Calculated properties

## MgP2 [Cmce]
r2SCAN with spin–orbit coupling results
remark: The undoped crystal's own electrons and holes change the coefficient by 10 μV/K or more up to 10¹⁸ per cm³ at 900 K, and the second set's often at heavier doping and lower temperature too. Those values hang on the gap, and on giving electrons and holes the same relaxation time. r2SCAN usually makes a gap too narrow. HSE06 gives these bands a gap of 1.31 eV
600 K thermoelectric power (TEP) without doping: -421 μV/K
900 K thermoelectric power (TEP) without doping: -300 μV/K

## hexagonal Ca5Ir3O12 [P-62m, #189]
r2SCAN meta-GGA results
remark: without LO-TO splitting
ω_max(Γ): 671 cm^-1
experiment: highest zone-centre phonon 657.3 cm⁻¹ (single crystal, 295 K, polarised Raman scattering)

## monoclinic CuCo(PO4)2 [P21/m, #11]
r2SCAN+U results
formation energy relative to the convex hull: 77 meV atom⁻¹
density: 3.64 g/cm^3

## tetragonal Pb3O4
r2SCAN meta-GGA results
Fröhlich coupling constant α for electrons: 1.53
polaron binding energy E_pol (electron): 65 meV
polaron-renormalized electron effective mass: 0.53 m0
hole–LO-phonon Fröhlich coupling α_h: 2.92
hole polaron binding energy: 126 meV
polaron-renormalised hole mass: 2.5 m0

## eta-TiNi3 [P63/mmc]
r2SCAN with spin–orbit coupling results
remark: The undoped crystal's own electrons and holes change the coefficient by 10 μV/K or more up to 10²¹ per cm³ at 300 K, up to 10²¹ at 600 K and up to 10²¹ at 900 K, and the second set's often at heavier doping and lower temperature too. Those values, of which some even have their sign reversed, hang on the overlap, and on giving electrons and holes the same relaxation time. HSE06 gives these bands no gap
intrinsic thermopower at 300 K with a scattering rate proportional to the density of states: 46 μV/K
intrinsic thermopower at 600 K with a scattering rate proportional to the density of states: 89 μV/K
intrinsic thermopower at 900 K with a scattering rate proportional to the density of states: 84 μV/K

## trigonal BiCoRuO6 [P312, #149], T = 300 K
r2SCAN+U results
remark: metallic, and in good metals electrons carry most of the heat; the lattice part leaves out scattering by electrons, so may be too high
a-axis lattice thermal conductivity: 5.3 W/m-K
κ_ph ∥ b: 5.3 W/m-K
lattice thermal conductivity along the c axis: 4.0 W/m-K

## hexagonal TiB2
r2SCAN meta-GGA results
axial strain ε_a (%) at a volume strain of 1%: 0.29
axial strain ε_c (%) at a volume strain of 1%: 0.42

## rhombohedral Ti4N3 [R-3m, #166]
r2SCAN meta-GGA results
resistivity temperature coefficient α at 300 K: 0.46 % per K
electrical resistivity at 77 K: 2.5 μΩ-cm
electrical resistivity ρ at 300 K of a 8 nm wire oriented along the most favourable of the three axes: 45 μΩ-cm
current-weighted average electron MFP ⟨ℓ⟩ at 300 K: 3.7 nm
Drude momentum relaxation time at 300 K: 9.2 fs
Wiedemann–Franz electronic thermal conductivity at 300 K: 18 W/m-K